Simulation summary

r2SCAN gives hexagonal Ni3La2Ge [P-6m2] ((0001) plane strained biaxially by -1%) (remark: without LO-TO splitting) a highest-frequency Γ mode without LO–TO splitting of 254 cm^-1.
HSE06 predicts that cubic CuO [F-43m] (uniaxial ε_[110] = +2.4%, ε⊥ = 0) (remark: doubtful: the cells may differ in a second way, such as a distortion that only some of them made, so their differences needn't come from the stated change; without LO-TO splitting) has a highest-frequency Γ mode without LO–TO splitting of 254 cm^-1. Experimentally, unstrained CuO (monoclinic tenorite, C2/c) has a highest zone-centre phonon of 633.5 cm⁻¹ (powder, in situ Raman).
PBEsol gives cubic Au7Ni [Fm-3m] (remark: without LO-TO splitting) a highest-frequency Γ mode without LO–TO splitting of 174 cm^-1.
PBEsol predicts that SrAg2PbS4 [I-42m] (-1.5% uniaxial strain along [100]) (remark: without LO-TO splitting) has a highest-frequency Γ mode without LO–TO splitting of 326 cm^-1.
PBE0 predicts that Ag2Cu2TiSe4 [I-42m] (on the lattice of Ag2Cu2TiS4) (remark: without LO-TO splitting) has a highest-frequency Γ mode without LO–TO splitting of 366 cm^-1.
HISS gives tetragonal ordered PbSe0.25Te0.75 [P4/mmm] (remark: without LO-TO splitting) a highest-frequency Γ mode without LO–TO splitting of 119 cm^-1.
rVV10 gives monoclinic TlOsOCl4 [C2/m] ((100) plane strained biaxially by +3%) (remark: without LO-TO splitting) a highest-frequency Γ mode without LO–TO splitting of 550 cm^-1.
PBEsol predicts that IrPd3 [Pm-3m] (remark: without LO-TO splitting) has a highest-frequency Γ mode without LO–TO splitting of 233 cm^-1.